Computed values

SrRh2 (P63/mmc) by PBEsol → cell volume per atom 18.4 Å³/atom
intermetallic Co₄Cu (I4/m, #87) by r2SCAN → cell volume per atom 10.9 Å³/atom
Mg₆SiCTe₂ (Fm-3m, #225) by LDA → cell volume per atom 20.5 Å³/atom
CaAl₂Se₂Te₂ (Cccm, #66) by mBEEF → cell volume per atom 29.7 Å³/atom
La₄Al₃InSe₈ (lanthanum aluminum indium selenide) (Cm, #8) by PBEsol → cell volume per atom 24.3 Å³/atom
V11Pt (Immm) by r2SCAN → cell volume per atom 13.3 Å³/atom
Ag₂ZnGeS₄ (Pmn2₁, #31) by PET-OMAD-S (machine-learned potential) → cell volume per atom 20.8 Å³/atom
Ni₂HfGe₂ (nickel hafnium germanide) (P4/nmm, #129) by SevenNet-0 (machine-learned potential) → cell volume per atom 14.7 Å³/atom
MgI2 (R-3m) by PET-OMat-S+D3(BJ) (machine-learned potential) → cell volume per atom 33.5 Å³/atom [measured: MgI2 (P-3m1): volume 34.18 Å³/atom (150 K, diffraction)]
intermetallic Ti₃RhIr₈ (P2/m, #10) by PBEsol → cell volume per atom 14.0 Å³/atom
KAgF3 (Pm-3m) by LDA → cell volume per atom 15.3 Å³/atom [measured: KAgF3 (Cmmm): volume 16.10 Å³/atom (diffraction)]
Ag₂HgGeTe₄ (I-42m, #121) by PET-OMAD-S+D3(BJ) (machine-learned potential) → cell volume per atom 30.3 Å³/atom